MS2 run on Hf2 N2 O1 (C2/c, No. 15) (remark: doubtful: it includes the strain energy of another functional's geometry) finished: total energy with respect to the P2/c-ordered phase = -29.21 meV atom⁻¹
DFT-LDA run on Ge1 Ni1 Pd1 Si1 (Pmc21, No. 26), +1.2% uniaxial strain along [100] finished: cell volume per atom = 13.6 A^3/atom
DFT-LDA run on ordered Mg0.5Cd0.5Se (P3m1, No. 156) finished: cell volume per atom = 26.9 A^3/atom
PBE+U run on Au1 F11 Fe1 Hf2 (C2/m, No. 12) finished: cell volume per atom = 15.5 A^3/atom
DFT (PBEsol) run on Ga1 Lu1 O3 (P63/mmc, No. 194), -3.6% uniaxial strain along [1-100], other dimensions held (remark: without LO-TO splitting) finished: top zone-centre optical mode = 726 cm^-1
DFT (PBEsol) run on B4 Mn3 W3 (Amm2, No. 38), +3% uniaxial strain along [001] finished: electronic density of states near the Fermi level (within about 0.2 eV) = 0.575 states/eV per atom, spin polarization near E_F = 16.67 %, largest local spin magnetic moment μ_spin = 1.910 μB, energy relative to the unstrained structure = 11.00 meV atom⁻¹, σ (uniaxial, tension positive) = 11.46 GPa
r2SCAN meta-GGA run on WSe2 (tungsten diselenide) (P42/mnm, No. 136) finished: ΔH_f = -0.12 eV per atom [observed: WSe2 (P63/mmc): formation enthalpy -185.3 kJ/mol (298 K)]
PET-OMAD-S (machine-learned potential) run on ordered In0.25Sc0.75N (I4/mmm, No. 139) finished: cell volume per atom = 11.5 A^3/atom